{"compound": "BeTe", "space_group": "F-43m", "system": "temperature: 300", "method": "HSE06", "lattice thermal conductivity along c at 300 K by the Boltzmann equation in HSE06 [W/(m K)]": 87.16}
{"compound": "NaTaO2", "space_group": "No. 11", "method": "r2SCAN", "density [g/cm³]": 8.81, "energy above competing phases [meV/atom]": 183, "cohesive energy [eV/atom]": 5.95}
{"compound": "Sr4Bi2Te", "space_group": "No. 122", "method": "r2SCAN+rVV10", "energy of formation [eV per atom]": -1.4}
{"compound": "Ca3WO6 (tricalcium tungstate)", "space_group": "No. 148", "system": "temperature: 300", "method": "Boltzmann equation in r2SCAN+U", "mean lattice thermal conductivity in r2SCAN+U at 300 K [W/(m K)]": 6.61, "lattice thermal conductivity in its worst direction at 300 K by the Boltzmann equation in r2SCAN+U [W/(m K)]": 6.26, "ratio of the best direction's lattice thermal conductivity to the worst's at 300 K by the Boltzmann equation in r2SCAN+U": 1.08, "mean width of the phonons, as a share of their frequency, in r2SCAN+U at 300 K [%]": 1.8, "share of the lattice thermal conductivity that is tunnelling between modes at 300 K by the Boltzmann equation in r2SCAN+U [%]": 6.71}
{"compound": "pyrite cobalt disulphide", "method": "r2SCAN", "net moment [μB per atom]": 0.3, "measured": "saturation moment per atom = 0.3 μB (cubic pyrite)"}
{"compound": "Ca2VO3", "space_group": "No. 164", "method": "Meep, on r2SCAN+U with the gap of HSE06", "wire-grid extinction ratio at 193 nm [dB]": 10.3, "wire-grid transmittance at 193 nm [%]": 52}
{"compound": "beta-cristobalite silicon(IV) oxide", "space_group": "No. 122", "method": "r2SCAN", "energy of formation [eV per atom]": -3.1, "measured": "SiO2 (α-quartz): formation enthalpy = -910.7 kJ/mol (298 K, assessed for consistency with phase equilibria)"}
{"compound": "AlSiS3", "space_group": "No. 162", "method": "r2SCAN+rVV10", "calculated band gap [eV]": 2.5}
{"compound": "NbAu4", "space_group": "I4/mmm", "method": "r2SCAN", "bulk modulus [GPa]": 162}
{"compound": "LaSbSiO6", "space_group": "No. 188", "method": "HSEsol", "net moment [μB per atom]": 0.0}
{"compound": "TbScGeSiH2", "space_group": "No. 38", "method": "r2SCAN", "bulk modulus [GPa]": 91}
{"compound": "Se2S", "space_group": "P21/c", "method": "HSE06", "calculated least direct gap [eV]": 2.56}